First-principles data

Compound; Space group; System; measured; Theory; Remark; Result
TiTa2Al9; Fmmm; +0.5% biaxial strain in the (001) plane; -; EAM (force field); without LO-TO splitting; highest zone-center phonon frequency 299 cm-1
Cs4ZnCl6; Im-3m; at 4.5 GPa; -; LDA; -; calculated band gap 3.78 eV
monoclinic ZrO2; -; -; volume = 11.74 Å³/atom (diffraction); rigid-ion Morse (force field); -; volume 11.8 Å³/atom
CuBiH4; Cmmm; at 4 GPa; -; PBE+D3(BJ); -; "lattice constant a 6.011 Å; lattice constant c 3.130 Å; density 7.521 g/cm³; mean distance to the nearest neighbour 1.752 Å; shortest distance from H to its first shell of neighbours 1.611 Å; longest distance from H to its first shell of neighbours 2.115 Å"
MgZn2HgSe4; Pmm2; -0.5% biaxial strain in the (001) plane; -; MACE-MPA-0 (machine-learned potential); -; volume 26.1 Å³/atom
Ca4CI4; I4/mmm; at 1.5 GPa; -; r2SCAN; -; "lattice constant a 5.351 Å; lattice constant c 18.05 Å; density 4.368 g/cm³; mean distance to the nearest neighbour 2.912 Å; shortest distance from I to its first shell of neighbours 3.258 Å; longest distance from I to its first shell of neighbours 3.303 Å"
Li7Mg; P-6m2; -; -; MACE-MPA-0 (machine-learned potential); -; formation energy -0.01 eV/atom
SnSi5; Imm2; -; -; PBEsol; doubtful: the gap is so narrow that the bands may be inverted; mean electron effective mass 0.26 m_e